Simulation summary

DFT-PBE predicts that a two-dimensional crystal of WSeS (remark: doubtful) has an ionization potential of 5.5 eV.
hybrid DFT (HSE06) predicts that Sc2CS(11-20) surface [P3m1] (film 5.6 angstroms in thickness) has an ionization potential of 3.8 eV.
DFT-PBE predicts that the (11-20) surface of Ga2Al3Sb5 [R3m] (8.8 Å film) has an ionization potential of 4.7 eV.
PBE+D3(BJ) predicts that LiF(001) surface (film 10.0 angstroms in thickness) has an ionization potential of 7.6 eV. When LiF (Fm-3m) is measured, the ionisation energy is 12 eV (approximate value, top of F 2p valence band).
AM05 gives the (11-20) surface of Hg2STe [R3m] (6.6 Å film) an ionization potential of 5.1 eV.
DFT-PBEsol gives ZnCd3S2Se2(010) surface [Cm] (film 8.3 angstroms in thickness) an ionization potential of 6.0 eV.
DFT-PBE predicts that SnTiSr2O6(100) surface [I4/m] (film 8.5 angstroms in thickness) has an ionization potential of 6.1 eV.
DFT-PBEsol predicts that Na2SO4-V(010) surface (film 7.3 angstroms in thickness) has an ionization potential of 6.3 eV.
HSE06@PBE predicts that CuPt-ordered AlInP2(11-20) surface (film 6.1 angstroms in thickness) has an ionization potential of 5.9 eV.
HSE06@PBE predicts that HfSiO4(010) surface [Cmmm] (film 6.6 angstroms in thickness) has an ionization potential of 8.6 eV.
DFT-PBEsol gives the (11-20) surface of wurtzite CdO [P63mc] (5.5 Å film) an ionization potential of 5.8 eV.
PBE+D3(BJ) gives a two-dimensional crystal of MoSSe [Cm] (2 monolayers) (remark: doubtful) an ionization potential of 4.8 eV.
DFT-PBEsol predicts that c-BP(110) surface (film 20.8 angstroms in thickness) has an ionization potential of 5.5 eV.
HSE06@PBE gives CsBrF6(11-20) surface [R-3] (film 4.0 angstroms in thickness) an ionization potential of 9.0 eV.
PBE+D3(BJ) gives a slab cut parallel to the (10-10) plane of ZnS (thickness: approx. 13 Å) an ionization potential of 6.0 eV.
DFT (LDA) gives beta-Si3N4(0001) surface (film 7.3 angstroms in thickness) an ionization potential of 6.1 eV.
PBE+D3(BJ) gives the (100) surface of rutile SnO2 [P42/mnm] (7.2 Å film) an ionization potential of 7.8 eV. In the lab, SnO2 (P42/mnm) shows an ionisation energy of 7.9 eV (valence band maximum relative to vacuum).
revPBE predicts that the (010) surface of YSc2N3 [Immm] (7.0 Å film) has an ionization potential of 2.9 eV.
PW91 gives AlScO3(11-20) surface [R3c] (film 10.1 angstroms in thickness) an ionization potential of 6.7 eV.
DFT-PBEsol gives Cu3InO2(0001) surface [R-3m] (film 13.0 angstroms in thickness) an ionization potential of 4.3 eV.
HSE06+D3(BJ) predicts that KRbH2(11-20) surface [R-3m] (film 4.1 angstroms in thickness) has an ionization potential of 4.1 eV.
HSE06@PBE gives a two-dimensional crystal of Sb2Se3 [Pnma] (2 monolayers) an ionization potential of 5.2 eV. In experiments on Sb2Se3 (orthorhombic, Pbnm setting, Pnma), the ionisation energy is 5.13 eV ((100) face, XPS valence band edge and secondary electron cut-off).
hybrid DFT (HSE06) gives MgLiAs(100) surface [P4/nmm] (film 11.8 angstroms in thickness) an ionization potential of 3.8 eV.
HSE06@PBE predicts that Mg2PCl(11-20) surface [P3m1] (film 7.9 angstroms in thickness) has an ionization potential of 5.5 eV.
PBE+D3(BJ) predicts that a two-dimensional crystal of WZnO4 [C2/c] (2 monolayers) has an ionization potential of 7.6 eV.
HSEsol gives brookite TiO2(010) surface [Pbca] (film 9.3 angstroms in thickness) an ionization potential of 9.0 eV. Experimentally, TiO2 (phase not stated) has an ionisation energy of 7.3 eV.
DFT-PBEsol gives GeZrO4(100) surface [Cmmm] (film 9.9 angstroms in thickness) an ionization potential of 7.6 eV.
rev-vdW-DF2 predicts that a two-dimensional crystal of 1T-HfS2 (thickness 1 layer) has an ionization potential of 6.6 eV.
DFT-PBE gives a two-dimensional crystal of HfSe2 (in-plane strain εxx = εyy = -0.8%) an ionization potential of 5.3 eV.
DFT (r2SCAN) predicts that the (110) surface of AlSb [F-43m] (6.5 Å film) has an ionization potential of 5.2 eV. In experiments on the (110) surface of AlSb (F-43m), the ionisation energy is 5.15 eV (single crystal, (110) face, photoelectric threshold).
DFT-PBE predicts that Cd2CaAs2(11-20) surface [P-3m1] (film 8.7 angstroms in thickness) has an ionization potential of 4.2 eV.
DFT-PBEsol gives the (11-20) surface of In2GaAs2Sb [P3m1] (6.5 Å film) an ionization potential of 4.9 eV.